We ran PBEsol on NaMgP (space group P63mc) and found that its calculated band-gap energy is 0.79 eV.

We ran SevenNet-l3i5 (machine-learned potential) on Pb2TiZrO6 (space group P4/mmm) and found that its Voigt–Reuss–Hill shear modulus is 78.17 GPa, its Young's modulus E in the Hill approximation is 202.2 GPa, its C11 is 268.9 GPa, its C12 is 126.0 GPa, its C13 is 99.24 GPa and its C33 is 279.1 GPa. In experiments on PbZr0.5Ti0.5O3 (alloy), the shear modulus is 30 GPa (ceramic, sample possibly porous).

When 14H-SiC (space group No. 156) ((0001) biaxial strain, ε = +0.8%) is calculated with GFN1-xTB (tight binding), the CBM effective mass is 0.65 mₑ. In the lab, unstrained SiC (α, wurtzite, P63mc) shows an electron mass of 0.6 m_e.

When 1T-PtS2 (at the lattice parameters of PtSe2) is calculated with PBE+D3(BJ), the C33 is 8.04 GPa, the C44 is 22.23 GPa and the isotropic Poisson ratio (VRH) is 0.072.

We ran GW (G₀W₀@PBE) on SnPbS2 (space group No. 166) (remark: doubtful: the step to a band edge, which was taken from another method's bands, may not hold here) and found that its calculated band-gap energy is 0.00 eV. Measurements on SnPbS2 (Pnma) find an optical gap of 1.05 eV.

When HfGeO4 (space group No. 113) is calculated with MACE-MPA-0 (machine-learned potential), the bulk modulus K is 187 GPa. In experiments on HfGeO4 (I41/a), the bulk modulus is 242 GPa.

We ran PBE on SnSi2O6 (space group No. 21) (pressurized to 7.5 GPa) and found that its CBM effective mass is 0.65 mₑ.

We ran r²SCAN on HfAl2SrO6 (space group No. 155) (remark: doubtful) and found that its reciprocal of the direction-averaged inverse hole effective mass is 1.753 mₑ.

We ran HSE06@PBE on zinc-blende ZnSe (space group No. 216) and found that its calculated band-gap energy is 2.12 eV. Experimentally, it has a band gap of 2.67 eV (cubic, 300 K).

When Mg2H2GeO5 (space group No. 44) (+3% shear deformation between [010] and [001]) is calculated with PBE0@PBE, the calculated band-gap energy is 6.33 eV.

We ran PBE+D3(BJ) on SnSSe (space group C2/m) (-1% uniaxial strain along [010]) and found that its lattice constant a is 13.52 Å, its cell length b is 3.720 Å, its unit-cell parameter c is 6.504 Å, its calculated density is 5.273 g/cm³, its mean NN distance is 2.634 Å and its minimum first-shell distance around S is 2.601 Å.

We ran PBEsol on rock-salt ScN (space group No. 225) (remark: without LO-TO splitting) and found that its ω_max(Γ) is 305 cm-1. Experiment gives ScN (Fm-3m) a highest zone-centre phonon of 340.7 cm⁻¹ (film, spectroscopic ellipsometry).

We ran r²SCAN on InGaNSb (space group Pmc21) (-2% uniaxial strain along [001]) and found that its calculated band-gap energy is 0.00 eV.

When Al3BSb4 (space group Cm) is calculated with PBE, the cell volume per atom is 27.1 A^3/atom.

We ran PBEsol on Ga2LiNaSe4 (space group No. 20) and found that its cell volume per atom is 25.5 A^3/atom.

When AlB7N8 (space group No. 42) is calculated with GFN1-xTB (tight binding) (remark: doubtful: it relaxed to a cell whose proportions differ from the given one's by over 8%), the CBM effective mass is 1.27 mₑ.

When TiMg4Sr (space group No. 187) is calculated with SevenNet-l3i5 (machine-learned potential) (remark: without LO-TO splitting), the ω_max(Γ) is 320 cm-1.

We ran r²SCAN on rutile-type ZrO2 (space group P42/mnm) and found that its calculated band-gap energy is 4.10 eV. In the lab, ZrO2 (phase not stated) shows a band gap of 5.8 eV.

When tetragonal ZrOS (space group No. 129) ((001) biaxial strain, ε = +1%) is calculated with SevenNet-l3i5 (machine-learned potential), the cell volume per atom is 14.2 A^3/atom. As measured, unstrained ZrOS (P213) has a volume of 15.40 Å³/atom (diffraction).

When Zn3STe2 (space group No. 156) is calculated with GW (G₀W₀@PBE), the calculated band-gap energy is 0.97 eV.

When Cu2CdSnO4 (space group C2/m) (-2% biaxial strain in the (001) plane) is calculated with MACE-MPA-0+D3(BJ) (machine-learned potential), the cell volume per atom is 14.0 A^3/atom.

We ran HSE06@PBE on a 2D sheet of InSe (in-plane ε_xx = ε_yy = -0.75%) and found that its electron affinity is 3.92 eV.

We ran LDA on TaInYKO6 (space group No. 99) (at the lattice parameters of KYBiTaO6) and found that its CBM effective mass is 0.34 mₑ.

We ran rVV10 on Au5HBr4 (space group No. 139) and found that its heat of formation is -0.04 eV/atom.